DFT results

[r2SCAN+rVV10] SrSn2Bi(10-14) (R-3m, no. 166): surface energy σ = 0.52 J/m^2
[r²SCAN] CsNiPd3Te2 (Amm2, no. 38): total magnetic moment per atom = 0.00 μ_B/atom
[r2SCAN+rVV10] HgSn6As18 (R-3m, no. 166) (remark: with most of the surface rearranged): average surface energy γ_avg of the Wulff particle = 0.40 J/m^2, fractional area of the dominant set of symmetry-equivalent faces on the Wulff polyhedron = 47 %, flatness of the crystal's equilibrium form = 2.48, elongation of the equilibrium morphology = 1, equilibrium morphology sphericity = 0.80, formation energy at a particle size of 5 nm = 0.084 eV/atom
[HSE] SrLa2Pd3S4 (I-42d, no. 122): computed energy band gap = 2.21 eV
[r2SCANh] Cs4Cd6OS7 (P1): computed energy band gap = 2.97 eV
[r2SCAN+rVV10] Ca4SbAs (I4mm): cell volume per atom = 28.9 Å3/atom
[r2SCAN+rVV10] Hg2SnSiAs4 (I-4, no. 82): cell volume per atom = 25.9 Å3/atom
[HSE] SrCa2MoO6 (P-1, no. 2): computed energy band gap = 3.92 eV
[r²SCAN] Sr6ZrO8(211) (Fm-3m, no. 225): E_ad (intact CH4, r2SCAN) = -0.26 eV
[r²SCAN] SrRhSn4 (Cmcm, no. 63): formation energy E_f of the most favorable swap defect between two different elements = 1.60 eV
[r²SCAN] SrCa14Eu(O2)16 (Cm, no. 8) (remark: the magnetic order is undecided): total magnetic moment per atom = 0.15 μ_B/atom
[r²SCAN] MnP-type FeAs (Pnma, no. 62): bulk modulus B_0 = 95 GPa [experiment: bulk modulus = 113.5 GPa (orthorhombic MnP-type, powder, 300 K, x-ray diffraction in diamond anvil cell)]
[r²SCAN] Sc3TiC2 (Pmma): formation energy = -0.59 eV/atom
[r²SCAN] Y2Si2Sb (R-3m, no. 166): formation energy = -0.86 eV/atom
[r²SCAN] InNbW3Se8 (P63/mmc, no. 194), face: (0 0 1): fractional area of the dominant set of symmetry-equivalent faces on the Wulff polyhedron = 85 %, flatness of the crystal's equilibrium form = 10.58, elongation of the equilibrium morphology = 1, proportion of the equilibrium crystal habit covered by {0001} faces = 85 %
[r²SCAN] LaNiIn (P-62m, no. 189): cell volume per atom = 22.4 Å3/atom
[HSE] SnGeSiO6 (P42nm, no. 102): formation energy = -1.97 eV/atom
[r²SCAN] TiNb2C2 (R-3m), neutral C vacancy: change in total cell magnetization due to one vacancy = 0.00 μB
[evGW0] Cs6CdCl8 (Fm-3m, no. 225): computed energy band gap = 7.29 eV
[r²SCAN] HfZrN2 (R-3m, no. 166), spin-unpolarized: cell volume per atom = 11.8 Å3/atom
[r²SCAN] GdHf6NbO16 (P1, no. 1): cell volume per atom = 11.7 Å3/atom
[r2SCAN+rVV10] CuGaTeSe (Cc), (11-1) surface: surface energy σ = 0.58 J/m^2
[r²SCAN] MgHgSi2O6 (C2/c): formation energy = -2.51 eV/atom
[r²SCAN] LaAc2GaN3 (P21, no. 4): surface energy γ of the lowest-energy face in its most stable termination = 0.59 J/m^2, work function of the most stable termination of the lowest-energy surface = 1.35 eV